We ran r2SCAN+rVV10 on orthorhombic bixbyite Mn2O3 and found that its formation energy per atom is -2.1 eV atom⁻¹. As measured, it has a formation enthalpy of -958 kJ/mol (orthorhombic).
We ran PBE0 on B35 FeGe and found that its formation energy per atom is 0.0 eV atom⁻¹.
When brown phase BaNd2CuO5 is calculated with r2SCAN+rVV10, the formation energy per atom is -2.9 eV atom⁻¹.
We ran r2SCAN0 on cadmium thiogallate (CdGa2S4) (single point on the r2SCAN geometry) and found that its calculated bandgap energy is 4.3 eV. In the lab, CdGa2S4 (I-4) shows a band gap of 3.44 eV.
When PbTaSe2 [#187] is calculated with MS2, the cell length a is 3.433 Å and the length of lattice vector c is 9.370 Å. In the lab, it shows a = 3.447, c = 9.353 Å (295 K, powder X-ray diffraction).
When corundum-type V2O3 [#167] is calculated with BLYP, the elastic stiffness c33 is 322 GPa, the elastic stiffness c44 is 118 GPa and the elastic stiffness c66 is 84.0 GPa. Experimentally, it has a C33 of 336 GPa (high-temperature metallic phase, 273 K) and a C44 of 80 GPa (trigonal, single crystal, 293 K, ultrasonic).
When zinc-blende GaP [F-43m] is calculated with BLYP, the K_0 is 65 GPa. Experiment gives it a bulk modulus of 88.7 GPa (zincblende).
We ran RPBE on chalcopyrite ZnGeP2 [#122] and found that its formation energy per atom is -0.2 eV atom⁻¹. When it is measured, the formation enthalpy is -96.7 kJ/mol.
When chalcopyrite CuInS2 is calculated with vdW-DF3-opt2 (remark: without LO-TO splitting), the highest-frequency Γ mode without LO–TO splitting is 310 1/cm. Measurements on it find a highest zone-centre phonon of 328 cm⁻¹ (infrared spectroscopy).
We ran r2SCAN on L12 Fe3Pt [#221] and found that its cohesive energy E_coh is 5.06 eV atom⁻¹.
When rutile MnF2 [P42/mnm] is calculated with vdW-DF3-opt2, the calculated bandgap energy is 2.1 eV. Measurements on it find a band gap of 9.0 eV (rutile).
When Nb4AlC3 MAX phase is calculated with LAK, the elastic stiffness c33 is 355 GPa, the elastic stiffness c44 is 164 GPa and the elastic stiffness c66 is 153 GPa.